DFT results

| formula | space group | case | observed | functional | result |
|---|---|---|---|---|---|
| V2CoNi3 | P4/mmm | - | - | LDA+SOC | magnetic moment 0.37 μ_B/atom |
| TiSn2Se6 | - | ultrathin sheet, both in-plane lattice constants changed by +2% | - | r2SCAN | valence band maximum below the vacuum level 6.20 eV |
| CuInTe2 | I-42d | +1% equibiaxial strain in (001) | unstrained CuInTe2 (I-42d): band gap = 0.95 eV | r2SCAN0 | calculated minimum direct band gap 1.808 eV |
| C6N6O3 | P2_1 | at a pressure of 6 GPa | - | r2SCAN+D3(BJ) | cell volume per atom 10.2 Å³ per atom |
| Ta3Si5Ge | C2 | - | - | PBEsol | Debye temperature from elastic constants 525.4 K |
| Mg2ZnGeO4 | C2/m | - | - | PBEsol | cell volume per atom 10.4 Å³ per atom |
| NiSiP2 | P-4m2 | +0.5% equibiaxial strain in (001) | - | PBEsol+DMFT | largest screened d-shell local moment in the paramagnetic phase 0.087 μB; highest instantaneous on-site magnetic moment of the d electrons 1.022 μB; quasi-particle mass in units of the bare band mass 1.235 |
| Y4Li2InGa | R-3m | - | - | r2SCAN | cell volume per atom 24.7 Å³ per atom |